First-principles data

Calculations on Ba2PbSnO6 (Fm-3m) with WC yield a mean atomic volume of 15.3 Å3/atom.
Calculations on HfZrMoN3 (P3m1) (under biaxial strain of +2.4% in the (0001) plane) with DFT (PBE) yield a mean atomic volume of 11.6 Å3/atom.
With DFT (PBE), we obtain for Pr7Ni5In6Ge3 (P-6) a mean atomic volume of 22.8 Å3/atom.
With DFT (LDA), we obtain for Ga2AlN3 (P3m1) a mean atomic volume of 10.8 Å3/atom.
With rev-vdW-DF2, we obtain for TiSeTe (P-6m2) (under biaxial strain of +1.5% in the (0001) plane) a mean atomic volume of 24.9 Å3/atom.
With DFT (r2SCAN), we obtain for AgRu (P-6m2) a mean atomic volume of 15.3 Å3/atom.
Calculations on Cd4S2SeTe (Pm) (P = 2 GPa) with PET-OMAD-S (machine-learned potential) yield a mean atomic volume of 26.8 Å3/atom.
Calculations on BaCrSb2 (I4/mmm) with DFT (PBE) yield a mean atomic volume of 30.4 Å3/atom.
With rev-vdW-DF2, we obtain for WReTe4 (P-6m2) a mean atomic volume of 25.7 Å3/atom.
When Ge (Fd-3m) at ambient pressure is measured, the volume is 22.64 Å³/atom (298 K, diffraction). With GFN1-xTB (tight binding), we obtain for Ge-I (P = 1.5 GPa) a mean atomic volume of 23.9 Å3/atom.
Calculations on NbP (P-6m2) (under biaxial strain of +0.5% in the (0001) plane) with SCAN yield a mean atomic volume of 16.0 Å3/atom.
Calculations on AlGaPAs (Pmc21) with GFN1-xTB (tight binding) yield a mean atomic volume of 22.2 Å3/atom.
With PET-MAD-S 1.6 (machine-learned potential), we obtain for Mg2TlGa (F-43m) a mean atomic volume of 22.8 Å3/atom.
Calculations on In2GaP2As (I-4m2) with DFT (PBEsol) yield a mean atomic volume of 24.4 Å3/atom.
Calculations on L12 Au3Ni (Pm-3m) with DFT (PBEsol) yield a mean atomic volume of 15.7 Å3/atom.
With SevenNet-l3i5 (machine-learned potential), we obtain for Sr2HfMnO6 (P4/mmm) (at 5 GPa) (remark: not the ground state) a mean atomic volume of 12.7 Å3/atom.
Calculations on LiAgB2Si2 (P-3m1) (at 6 GPa) with WC yield a mean atomic volume of 12.4 Å3/atom.
With SevenNet-0+D3(BJ) (machine-learned potential), we obtain for TiSnS4 (P3m1) (uniaxial [11-20] strain of -2.25%) a mean atomic volume of 20.3 Å3/atom.
Experimentally, Ca4Al6O13 (I-43m) has a volume of 15.12 Å³/atom (diffraction). With PET-MAD-S 1.6 (machine-learned potential), we obtain for sodalite-type Ca4Al6O13 a mean atomic volume of 14.8 Å3/atom.
With DFT (PBE), we obtain for Sr2RuSnO6 (C2/m) a mean atomic volume of 13.2 Å3/atom.
With MACE-MPA-0+D3(BJ) (machine-learned potential), we obtain for CaMgPI (R3m) a mean atomic volume of 25.7 Å3/atom.
With MACE-MPA-0+D3(BJ) (machine-learned potential), we obtain for Sc2GaAlN4 (Imm2) a mean atomic volume of 10.2 Å3/atom.
Calculations on BaSrNb2O6 (P4/mmm) (P = 3 GPa) with DFT (PBE) yield a mean atomic volume of 13.5 Å3/atom.
With MACE-MPA-0 (machine-learned potential), we obtain for Hf3ZrN4 (Cmmm) (under biaxial strain of -1.5% in the (001) plane) a mean atomic volume of 11.6 Å3/atom.